Computed values

compound	symmetry	case	experiment	functional	remark	result
iron diselenide (FeSe2)	Pa-3	(001) surface, 8.6 Å film	-	PET-OMat-S (machine-learned potential)	-	γ_surf 0.79 J/m2
scandium aluminate (ScAlO3)	Imma	-	-	optB86b-vdW	-	me* 1.61 m_0
Al4P3As	Cm	(010) surface, 9.8 Å film	-	PBE0@PBE	-	EA 4.18 eV
ordered Mg0.5Zn0.5O	P3m1	neutral missing Zn atom (v_Zn) (site 3 of 3), 48-atom cell, from the pure elements	-	DFT (PBEsol)	-	energy of formation 4.83 eV
Co3NiSi8	I4/mmm	neutral O at an interstitial site (O_i), 24-atom cell	-	AM05	-	electronic DOS in a window of about ±0.4 eV centered on the Fermi energy 0.238 states/eV per atom
RuCoNi (010)	P2_1/m	3.8 Å film	-	vdW-DF	-	electronic DOS in a window of about ±0.2 eV centered on the Fermi energy 1.731 states/eV per atom; degree of spin polarisation around EF -14.66 %; largest single-site spin moment (m_max) 1.459 μB
Heusler VCo2Sn	-	-	volume 13.37 Å³/atom (diffraction)	DFT (PBEsol)	-	volume per atom 13.1 Å³/atom
beta-copper mercury iodide (101)	-	11.1 Å film	-	DFT (PBE)	-	mean distance to the closest neighbouring atom 2.599 Å; slab thickness d between the centres of the outermost atoms 10.06 Å; shortest nearest-neighbor distance 2.530 Å
cesium iodide (CsI)	Fm-3m	-	CsI (Pm-3m): volume 47.62 Å³/atom (diffraction)	PET-OMat-S (machine-learned potential)	-	volume per atom 60.7 Å³/atom
ordered In0.6Ga0.4P0.6As0.4 (11-20)	R3m	6.1 Å film	-	r2SCAN+D3(BJ)	-	EA 4.66 eV
ordered Ba1.5Sr0.5Bi	Immm	-	-	DFT (PBEsol)	-	volume per atom 41.9 Å³/atom
lithium magnesium nitride (LiMgN)	-	film with its surfaces parallel to the (101) planes, about 12 Å thick	-	SCAN	-	EA 1.77 eV
HfTiO4	Pmc21	-	-	DFT (r2SCAN)	-	unit-cell edge length a 3.861 Å; length of lattice vector b 9.329 Å; c 6.136 Å
ZrO2	Pca21	(100) surface, 10.6 Å film	ZrO2 (phase not stated): electron affinity 2.07 eV	HSE06@PBE	-	EA 2.68 eV
PdPtF6 (11-20)	R-3	13.2 Å film	-	DFT (r2SCAN)	doubtful: the gap is so narrow that the bands may be crossed or inverted	calculated electronic band gap 0.05 eV
MnCo (11-20)	P-6m2	6.1 Å film	-	DFT (r2SCAN)	doubtful	workfunction 4.17 eV
ordered Mo0.5W0.5Si2	P4/nmm	-	-	PET-MAD-S 1.6 (machine-learned potential)	-	B0 196 GPa
ordered In0.5Ga0.5Se	R3m	-	-	PBE+D3(BJ)	-	ΔHf -0.49 eV/atom
ilmenite-type magnesium titanate	-	substitutional N on the O site (N_O), 16.7% N	-	DFT (r2SCAN)	-	net spin magnetic moment per cell 1 μB; largest single-site spin moment (m_max) 0.571 μB
germanium carbide (GeC)	-	neutral missing C atom (v_C) in a sheet, 32-atom cell	-	DFT (PBEsol)	-	thickness t measured between outermost atomic centres 1.018 Å; avg. 1NN radial relaxation around the defect (+ outward, − inward) -0.136 Å; greatest distance moved by any host atom 0.775 Å
ordered In0.75Ga0.25Te0.25Se0.75	P3m1	substitutional Si on the In site (Si_In) (next to 1 In and 3 Se), 16.7% Si	-	r2SCAN+D3(BJ)	-	unit-cell edge length a 4.031 Å; c 16.62 Å; ⟨dNN⟩ (dopant site, 4-fold coordination) 2.494 Å; atomic volume change ΔΩ/Ω0 -1.939 %
H4PF	P63mc	neutral F vacancy, 36-atom cell	-	PBE+D3	-	net spin magnetic moment per cell 1 μB; largest single-site spin moment (m_max) 0.232 μB
Th3ScAs4	Pm-3m	-	-	DFT (r2SCAN)	doubtful	mixing enthalpy with respect to Fm-3m ThAs and Fm-3m ScAs 70.57 meV per atom
aluminum selenide (Al2Se3)	R3	neutral missing Al atom (v_Al) (3-fold site), 30-atom cell	-	DFT (PBEsol)	doubtful	net spin magnetic moment per cell 0.266 μB; largest single-site spin moment (m_max) 0.033 μB
Hf3S5Se	P3m1	-	Hf3S5Se (alloy, P-3m1): band gap 1.73 eV (300 K, optical absorption edge)	hybrid DFT (HSE06)	-	calculated width of the largest electronic gap close to EF 1.317 eV; calculated highest occupied to lowest unoccupied eigenvalue gap 1.317 eV
zinc metastannate (ZnSnO3)	R32	neutral Li at an interstitial site (Li_i), 40-atom cell, from the pure elements	-	DFT (PBE)	doubtful: it includes the strain energy of another functional's geometry	energy of formation -0.66 eV
TaMo (100)	Cmmm	9.7 Å film	-	DFT (PBE)	-	electronic DOS in a window of about ±0.2 eV centered on the Fermi energy 1.277 states/eV per atom
Ge2BiSbTe5	R3m	-	-	rev-vdW-DF2	-	unit-cell edge length a 4.260 Å; c 53.77 Å
ScInN2	Pmmn	(010) surface, 9.0 Å film	-	PET-MAD-S 1.6 (machine-learned potential)	-	γ_surf 1.11 J/m2
TaMo3Se8	Cm	-	-	DFT (LDA)	doubtful: it includes the strain energy of another functional's geometry	ΔHf -0.74 eV/atom
InGa2Se3	Cm	sheet, 2 layers	-	HSE06@PBE	doubtful	EA 3.85 eV
CaAl2Si2-type BaCd2As2 (10-11)	-	6.9 Å film	-	DFT (PBEsol)	-	ionization energy 4.21 eV